Task: estimate the HSE06 hybrid DFT result for ordered Hg0.8Zn0.2S0.8Se0.2 (R3m) (fixed Cd4ZnS4Se cell).
Answer: calculated band-gap energy 0.7 eV

Q: What does HSE06 hybrid DFT give for NiSbSn (R-3m)?
A: The calculated band-gap energy is 0.0 eV.

Task: estimate the DFT-LDA result for Ti8ZnC4 (I4/m).
Answer: calculated band-gap energy 0.0 eV

Q: What does WC give for Ag3Ga2 (C2/m)?
A: The calculated band-gap energy is 0.0 eV.

Q: What does r2SCAN+D3(BJ) give for ordered Mg0.5Zn0.5SnO2 (Imm2)?
A: The calculated band-gap energy is 1.8 eV.

Task: estimate the SCAN+rVV10 result for ordered Hf0.6Zr0.4Se1.4Te0.6 (P3m1).
Answer: calculated band-gap energy 0.0 eV

Task: estimate the vdW-DF-cx result for Mn4Fe2GaSn (Pmmm).
Answer: calculated band-gap energy 0.0 eV

Task: estimate the AM05 result for gamma''-NbNi3 (I4/mmm) (-1.5% (001) biaxial strain).
Answer: calculated band-gap energy 0.0 eV

Task: estimate the HSE06 hybrid DFT result for ordered Ge0.6Sn0.4Se0.2Te0.8 (Imm2).
Answer: calculated band-gap energy 0.3 eV

Task: estimate the vdW-DF3-opt2 result for Mg4PtPd2Ag (R-3m).
Answer: calculated band-gap energy 0.0 eV

Task: estimate the DD-r2SCANH result for O1-NiO2 (P-3m1) (+3% uniaxial strain along [0001], other dimensions held).
Answer: calculated band-gap energy 2.5 eV

Q: What does sX-LDA give for FeMoO4Cl (P4/nmm)?
A: The calculated band-gap energy is 3.8 eV.

Q: What does HSE06 hybrid DFT give for Y4SeO2 (R-3m) (+1% biaxial strain in the (11-20) plane, other dimensions held)?
A: The calculated band-gap energy is 0.0 eV.

Task: estimate the HSE06 hybrid DFT result for AlIn2Sb3 (Imm2) (-2% uniaxial strain along [100]).
Answer: calculated band-gap energy 0.0 eV

Task: estimate the HSE06 hybrid DFT result for CaH2 (Fm-3m) ((001) biaxial strain, ε∥ = +1%, ε⊥ = 0).
Answer: calculated band-gap energy 1.1 eV

Task: estimate the DFT-LDA result for C4H4I2 (P-1).
Answer: calculated band-gap energy 2.6 eV

Q: What does ωB97X give for CsAg2P (I4_1/amd)?
A: The calculated band-gap energy is 5.3 eV.

As measured, unstrained B2O3 (α, hexagonal, P3121) has a band gap of 9.0 eV.
Q: What does r2SCAN meta-GGA give for alpha-B2O3 (uniaxial ε_[0001] = +3%, ε⊥ = 0)?
A: The calculated band-gap energy is 7.3 eV.

Q: What does r2SCAN+rVV10 give for MnN2Se2 (P-3m1) (+1.5% (0001) biaxial strain) (remark: doubtful: the gap is so narrow that the bands may be crossed or inverted)?
A: The calculated band-gap energy is 0.1 eV.

Q: What does PBEsol+SOC give for ordered CrTa0.5Nb0.5C2 (P2/m)?
A: The calculated band-gap energy is 0.0 eV.

Q: What does GLLB-SC give for RuO4 (C2/c) (uniaxial strain ε = +0.75% along [100])?
A: The calculated band-gap energy is 3.8 eV.

As measured, Ba2BiNbO6 (double perovskite, R-3) has a band gap of 2.8 eV (film, 300 K, UV-vis-NIR absorption).
Task: estimate the LAK result for Ba2BiNbO6 (I4/m).
Answer: calculated band-gap energy 2.7 eV

Task: estimate the DSH result for C3ClN (P2_1/m).
Answer: calculated band-gap energy 7.0 eV

Task: estimate the DFT-LDA result for AgSn2InTe4 (Imma) (ordered Imma structure with 62% unlike-atom pairs).
Answer: calculated band-gap energy 0.0 eV